DFT results

| formula | symmetry | case | method | remark | atomic volume [Å3/atom] | experiment |
|---|---|---|---|---|---|---|
| V2Fe | P-3m1, no. 164 | - | DFT-PBEsol | - | 11.7 | - |
| InAl4PAs4 | Cm, no. 8 | - | PBEsol0 | - | 22.9 | - |
| Na2AuBr | Fm-3m, no. 225 | - | DFT (r2SCAN) | - | 24.4 | - |
| La2Ag2SiGa | P3m1, no. 156 | - | DFT (r2SCAN) | - | 24.3 | - |
| AlAsSnSe | P3m1, no. 156 | - | r2SCAN+D3(BJ) | - | 27.1 | - |
| η-AuSn4 | Ccce, no. 68 | -0.8% biaxial strain in the (001) plane | DFT-PBEsol | - | 24.7 | unstrained AuSn4 (Aea2): volume = 24.84 Å³/atom (diffraction) |
| RbAsTe2 | R3m | - | TPSS | - | 34.5 | - |
| MgCd6Se6Te | R3m, no. 160 | - | DFT (LDA) | - | 28.2 | - |
| stannite Cu2MnSnS4 | I-42m, no. 121 | - | BEEF-vdW | - | 21.2 | - |
| CdZnSi2SbP3 | P1, no. 1 | at 8 GPa | DFT (r2SCAN) | - | 20.2 | - |
| NaCd2InBr6 | R3, no. 146 | - | DFT (r2SCAN) | - | 30.8 | - |
| BaBO3 | P1 | at 1.5 GPa | MACE-MPA-0 (machine-learned potential) | doubtful: it relaxed to a cell whose proportions differ from the given one's by over 8% | 16.1 | - |
| Hf3ZrN | Pm-3m | - | MACE-MPA-0 (machine-learned potential) | - | 18.2 | - |
| Au2ZnSiS4 | Pmn21, no. 31 | - | PBEsol+D3 | - | 19.5 | - |
| HfV2Ga4 | I4/mmm, no. 139 | - | DFT (LDA) | - | 14.6 | - |
| PdAuCuSn | P-1, no. 2 | - | DFT (r2SCAN) | - | 16.3 | - |
| K4AuCl3 | Pm-3m | - | MACE-MPA-0 (machine-learned potential) | - | 34.4 | - |
| Ca3Cd2As4 | C2/m, no. 12 | - | DFT-PBEsol | - | 23.3 | - |
| VCr3 | Fm-3m | - | DFT-PBEsol | - | 11.5 | - |
| In2GaN3 | P-3m1, no. 164 | - | DFT (LDA) | - | 11.2 | - |
| SrPdP | I41md, no. 109 | -1% uniaxial strain along [100] | HSE12 | - | 21.4 | - |
| CuIn2 | Fm-3m, no. 225 | - | SevenNet-l3i5 (machine-learned potential) | - | 21.9 | - |
| SnGe5 | Imm2 | - | DFT-PBEsol | - | 24.7 | - |
| Ta3TiV2N6 | P-6 | - | DFT-PBEsol | - | 10.3 | - |
| Sr2CaS3 | P-3m1, no. 164 | - | SCAN | - | 26.0 | - |
| BeZn2CdSe4 | P-42m, no. 111 | - | MACE-MPA-0 (machine-learned potential) | - | 23.5 | - |
| Li2SnO3 | Cmmm, no. 65 | - | TPSS | - | 10.6 | - |
| CsRb2ReO4 | I-4, no. 82 | +1.6% biaxial strain in the (001) plane | DFT-PBEsol | - | 21.8 | - |
| BaSe2S | P-421m, no. 113 | - | DFT (r2SCAN) | - | 28.2 | - |
| RbSi2N2I3 | Pmmn | - | DFT-PBEsol | - | 24.3 | - |
| Ca3Bi2 | P-3m1, no. 164 | - | DFT (r2SCAN) | doubtful: it relaxed to a cell whose proportions differ from the given one's by over 8% | 35.7 | - |
| ordered Rb1.5K0.5S | P-4m2, no. 115 | - | SCAN+rVV10 | - | 37.0 | - |